Computed values

Mg1 O2 Zn1 [I41/amd] (under uniaxial strain of -0.5% in the [100] direction) was studied in PBEsol+D3, where its elastic strain energy equals 0.091 meV atom⁻¹ and its uniaxial normal stress (compression negative) equals -1.462 GPa.

CuAlTe2 (copper aluminum ditelluride) [P3m1] was studied in SevenNet-0 (machine-learned potential), where its E_f equals -0.33 eV/atom.

Within PET-OMat-S (machine-learned potential), Ge1 Li2 Pb1 S4 [P-421m] is found to have an E_f of -0.58 eV/atom.

Bi4 Ca3 In2 [Pnnm] was studied in SevenNet-0 (machine-learned potential), where its lowest zone-center optical phonon frequency (negative if imaginary) equals 14.92 1/cm.

Co3Ni2Ag [P-3m1] was studied in SevenNet-l3i5 (machine-learned potential) (remark: without LO-TO splitting), where its top zone-centre optical mode equals 348 1/cm.

Ga1 In1 S2 [R3m] was studied in LDA, where its average electron effective mass equals 0.13 m_e.

Within PBEsol, Sr2AlTaO6 (strontium aluminum tantalate) [P4/mmm] (biaxial ε∥ = +2%, (001) plane) is found to have a lattice parameter a of 4.003 angstrom, a c lattice constant of 7.700 angstrom, a density ρ of 6.450 g/cm3, a mean NN distance of 2.088 angstrom, a minimum first-shell coordination distance d_min of Ta of 1.945 angstrom and a first-shell Ta bond distance (max.) of 2.001 angstrom.

rhombohedral bismuth ferrite [R3c] (+1.6% strain along the [0001] axis, no transverse cell relaxation) was studied in PBE (remark: not the ground state), where its DOS within ~0.2 eV of EF equals 0.597 states/eV per atom, its spin polarization ratio near the Fermi energy equals -54.05 % and its largest on-site spin moment equals 3.193 μ_B. As measured, unstrained BiFeO3 (rhombohedrally distorted perovskite, R3c) has an ordered moment of 4.11 μB (single crystal, for Fe).

Within r2SCAN, F2 Ge1 O4 V2 [Pnma] is found to have a lattice parameter a of 9.423 angstrom, a cell length b of 8.702 angstrom, a c lattice constant of 4.954 angstrom, a density ρ of 4.521 g/cm3, a mean NN distance of 1.842 angstrom and a minimum first-shell coordination distance d_min of V of 1.949 angstrom. When it is measured, a = 9.336, b = 8.898, c = 4.912 Å (diffraction, on the paper's own axes).

PdPtTe2 [P-3m1] was studied in r2SCAN, where its average volume per atom equals 21.8 Å³/atom.

Within PBEsol, As1 Ga1 Mo6 [Pm-3] (biaxial ε∥ = +2%, (001) plane) (remark: doubtful) is found to have a DOS within ~0.2 eV of EF of 0.497 states/eV per atom.

Within PBE, β-zirconium monosilicide (-2.25% biaxial strain in (010), no Poisson relaxation) is found to have a DOS within ~0.2 eV of EF of 0.270 states/eV per atom, an elastic strain energy of 21.13 meV atom⁻¹ and an average in-plane stress (tensile positive) of -8.969 GPa.

Co1 Ni1 Si6 Ti1 [Imm2] was studied in SevenNet-l3i5 (machine-learned potential), where its E_f equals -0.38 eV/atom.

A sheet of HfSSe was studied in LDA, where its mean NN distance equals 2.543 angstrom, its thickness between the outermost atoms equals 3.184 angstrom, its lattice parameter a equals 3.625 angstrom, its cell length b equals 6.258 angstrom and its ⟨d⟩ from the Hf site to its 6 NNs equals 2.573 angstrom.

Within PET-MAD-S 1.6 (machine-learned potential), Mo1 Pt1 Se3 Te1 [P3m1] (remark: doubtful: it includes the strain energy of another functional's geometry) is found to have an E_f of -0.31 eV/atom.

Within PBEsol, Ge1 O8 Si1 Sn2 [Immm] (biaxial ε∥ = -0.75%, (001) plane) is found to have an average electron effective mass of 0.24 m_e.

A two-dimensional structure of Ga2 In2 S1 Se3 (biaxially strained in plane by +0.75%) was studied in RPBE (remark: doubtful), where its ionization energy equals 5.60 eV.

Within PBEsol, LaAlO3 (lanthanum aluminate) [I4/mcm] (P = 2 GPa) is found to have an enthalpy difference with respect to the Imma structure of 0.150 meV atom⁻¹.

Within PBE, AlAsO4 (aluminum arsenate) [I-4] (cell parameters taken from AlPO4) is found to have a mean NN distance of 1.715 angstrom and a ⟨d⟩ from the As site to its 4 NNs of 1.705 angstrom.

Pt2Pd2GeSi3 [Pm] (-2% biaxial strain in the (001) plane) was studied in PBE, where its DOS within ~0.2 eV of EF equals 0.267 states/eV per atom, its elastic strain energy equals 8.939 meV atom⁻¹ and its average in-plane stress (tensile positive) equals -4.608 GPa.

Within PET-OMAD-S (machine-learned potential), B1 Ni6 Si2 [P-62m] (biaxial ε∥ = +0.8%, (10-10) plane) is found to have an elastic strain energy of 1.131 meV atom⁻¹ and an average in-plane stress (tensile positive) of 2.260 GPa.

Within PBE, Co1 Ge3 Nb3 Pd2 [Amm2] is found to have an average volume per atom of 15.5 Å³/atom.

Within r2SCAN, Cs1 O8 P2 Sb1 [P-3] (under uniaxial strain of -1.6% in the [0001] direction) is found to have an orientationally averaged effective hole mass (harmonic average) of 2.327 m_e.

Within revPBE, Mg1 P4 Rh6 [P-6m2] is found to have a DOS within ~0.4 eV of EF of 0.441 states/eV per atom.